Calculated properties

AgSnSb (space group F-43m)
functional: DFT-r2SCAN
volume: 26.3 Å³ per atom

BeZn₂O₃ (space group No. 44)
functional: DFT-PBEsol
volume: 9.9 Å³ per atom

SrSnWO6 (space group P312)
functional: PET-OMat-S (machine-learned potential)
volume: 15.1 Å³ per atom

double perovskite Ba₂ScTaO₆
functional: DFT-r2SCAN
volume: 14.0 Å³ per atom

TaN (space group No. 221)
functional: PET-OMAD-S (machine-learned potential)
volume: 12.4 Å³ per atom
measured: TaN (P6/mmm): volume 11.31 Å³/atom (diffraction)

VCo2 (space group Immm)
functional: DFT-PBEsol
volume: 10.9 Å³ per atom

BaMoO₄ (space group No. 63)
functional: DFT-PBEsol
volume: 18.6 Å³ per atom
measured: BaMoO4 (I41/a): volume 16.67 Å³/atom (298 K, diffraction)

CsNdS₂ (space group No. 194), at 2 GPa
functional: LDA+U
volume: 27.8 Å³ per atom